{"compound": "Mg2Ga2S5", "system": "two-dimensional crystal, parallel bilayer, S-on-Ga stacking", "method": "r2SCAN+D4", "calculated smallest direct gap [eV]": 1.895}
{"compound": "NiAs-type IrSn", "space_group": "P6_3/mmc", "method": "PET-OMat-S (machine-learned potential)", "volume [Å³ per atom]": 19.9, "measured": "volume 19.05 Å³/atom (diffraction)"}